Computed values

Crystal & Space group & Case & Theory & Remark & Result & experimental value \\
\hline
Al2Ga2N3P & Cmm2 & - & r2SCAN & without LO-TO splitting & highest Γ-point phonon frequency 609 1/cm & - \\
InBiS3 & P21/m & +1.6% equibiaxial strain in (010), other strain components zero & r2SCAN & - & static ε_r 47 & - \\
Pd5Zr & Cmmm & - & EAM (force field) & - & K_0 148 GPa & - \\
ordered Ga0.25Al0.75N & P3m1 & P = 20 GPa & LDA & - & atomic volume 10 A^3/atom & - \\
GaAsSSe3 & P1 & cell parameters taken from GaPSSe3 & r2SCAN & without LO-TO splitting & highest Γ-point phonon frequency 389 1/cm & - \\
AgRh2La2 & P2/m & - & HISS & - & density of states N(E) averaged over approximately E_F ± 0.4 eV 0.419 states/eV per atom & - \\
ordered MgBe2S1.5Se1.5 & P3m1 & - & PET-MAD-S 1.6 (machine-learned potential) & - & K_0 69 GPa & - \\
Al6GaP7 & R3m & - & GFN1-xTB (tight binding) & without LO-TO splitting & highest Γ-point phonon frequency 421 1/cm & - \\
Fr2Se2S & Cmc21 & - & r2SCAN & - & ω_max(Γ) of the simulation cell 357.1 1/cm & - \\
ordered ZrNbAl0.75Ga0.25 & Amm2 & - & PBEsol & without LO-TO splitting & highest Γ-point phonon frequency 337 1/cm & - \\
ScAlN2 & R-3m & +3% biaxial strain in the (0001) plane & PBEsol & - & atomic volume 10 A^3/atom & - \\
D019 Ir3Mo & - & +2.4% equibiaxial strain in (11-20) & OFR2 & - & atomic volume 15 A^3/atom & unstrained Ir3Mo (P63/mmc): volume = 14.29 Å³/atom (diffraction) \\